DFT results

According to r2SCAN, In2RhAu (P4/mmm) has a volume of 18.0 Å³/atom.
According to rSCAN, ZnAu3 (P-6m2) has a volume of 16.8 Å³/atom. When ZnAu3 (Cmce) is measured, the volume is 16.26 Å³/atom (diffraction).
According to r²SCAN+rVV10, RuV2Ta (F-43m) has a calculated band gap of 0.00 eV.
According to r²SCAN+rVV10, NbMoSe3Te (P3m1) has a volume of 22.7 Å³/atom.
At the GLLB-SC level, KIF2 (P63/mmc) ((10-10)-plane biaxial strain: +3%, cell clamped out of plane) shows a calculated band gap of 3.70 eV.
According to RS-DDH, AlHg2KS4 (I222) has a calculated band gap of 3.00 eV.
According to r2SCAN, SrGeP2O8 (C2/m) has a shortest distance from Ge to its first shell of neighbours of 1.827 Å and a longest distance from Ge to its first shell of neighbours of 1.893 Å.
At the r2SCAN level, NbZr2N (P63/mmc) shows a volume of 16.9 Å³/atom.
At the SevenNet-l3i5 (machine-learned potential) level, W5Nb (P-3m1) shows a volume of 16.4 Å³/atom.
At the PET-OMat-S (machine-learned potential) level, AlInB2P4 (Pmm2) (at 2.5 GPa) shows a lowest optical phonon at the zone centre (negative if imaginary) of 80.01 cm⁻¹.
At the HSE06 level, Nb4Cu3 (P6/mmm) (remark: without LO-TO splitting) shows a highest zone-center phonon of 282 cm-1.
At the LMBJ level, ScRhTe (F-43m) (+1.5% biaxial strain in the (001) plane) shows a calculated smallest direct gap of 0.915 eV.
At the LDA level, AlB2 (P6/mmm) shows a density of states within about 0.4 eV of the Fermi level of 0.123 states/eV per atom, a Drude plasma energy (mean over directions) of 9.061 eV, a Drude plasma energy (in the basal plane) of 8.428 eV, a Drude plasma energy (along c) of 10.21 eV, a resistivity times mean free path, ρλ (mean over directions) of 8.977 10⁻¹⁶ Ω m² and a resistivity times mean free path, ρλ (in the basal plane) of 10.70 10⁻¹⁶ Ω m².
According to MS-B86bl, AlTa (P63/mmc) has a density of states within about 0.2 eV of the Fermi level of 0.482 states/eV per atom and a mean Fermi velocity of 5.842 10⁵ m/s.
At the r2SCAN level, ZnP2 (P63/mmc) (in the HgP2 lattice) (remark: doubtful: it relaxed to a cell whose proportions differ from the given one's by over 8%) shows a density of states within about 0.2 eV of the Fermi level of 0.071 states/eV per atom.
According to PBEsol, Ba2EuCaMg2 (I4/mmm) (remark: not the ground state) has a lowest optical phonon at the zone centre (negative if imaginary) of 42.17 cm⁻¹.
According to PBEsol, Mg3PbSeTe3 (P3m1) (remark: without LO-TO splitting) has a highest zone-center phonon of 288 cm-1.
According to TM, Cd4Se2STe (Pm) has a formation energy of -0.47 eV/atom.
According to HSE06, AlNb (P213) has a volume of 17.2 Å³/atom.
According to HSE06, ZrBaAsPO8 (Cm) has a mean distance from As to its 4 nearest neighbours of 1.676 Å and a mean distance from P to its 4 nearest neighbours of 1.536 Å.
According to HSE06, Cu (uniaxial strain ∥ [001]: +2%) has a calculated band gap of 0.00 eV. Measurements on unstrained Cu (Fm-3m) find a band gap of 0 eV (a metal, no gap).
At the PBE0 level, Zn5S3Se2 (Cm) shows a volume of 21.1 Å³/atom.
At the LDA level, V2WMo (Fm-3m) (at 6 GPa) (remark: without LO-TO splitting) shows a highest zone-center phonon of 309 cm-1.
According to r2SCAN, Lu2CaO4 (Fd-3m) (remark: doubtful) has a hole mass (harmonic mean over directions) of 1.801 m_e.
According to GFN1-xTB (tight binding), InB3N4 (P-43m) (at 12 GPa) has a volume of 7.9 Å³/atom.
At the HSE06 level, W2BiCuO8 (P1) ((001)-plane biaxial strain: +1%, cell clamped out of plane) shows a calculated smallest direct gap of 2.429 eV. As measured, unstrained W2BiCuO8 (P1) has a smallest direct gap of 1.95 eV (powder, optical absorption).
According to r²SCAN+SOC, TlMgYCl6 (P312) has an electron effective mass of 1.26 m_e.
According to B3LYP, Li2Na2Cs4TeSe3 (Fmm2) (at 6 GPa) has a calculated smallest direct gap of 3.598 eV.
At the PET-OMat-S (machine-learned potential) level, Co3ZnAl2 (P4/mmm) shows a volume of 11.7 Å³/atom.
At the HSE12s level, Ga5In2As4Sb3 (R3m) shows a volume of 27.0 Å³/atom.
According to vdW-DF2, CIN (R3m) (at 2 GPa) (remark: without LO-TO splitting) has a highest zone-center phonon of 2173 cm-1. In experiments on CIN (R3m) at ambient pressure, the highest zone-centre phonon is 2172 cm⁻¹ (78 K, Raman).
At the HSE06 level, Be2SSe (P-4m2) (at 4.5 GPa) (remark: without LO-TO splitting) shows a highest zone-center phonon of 672 cm-1.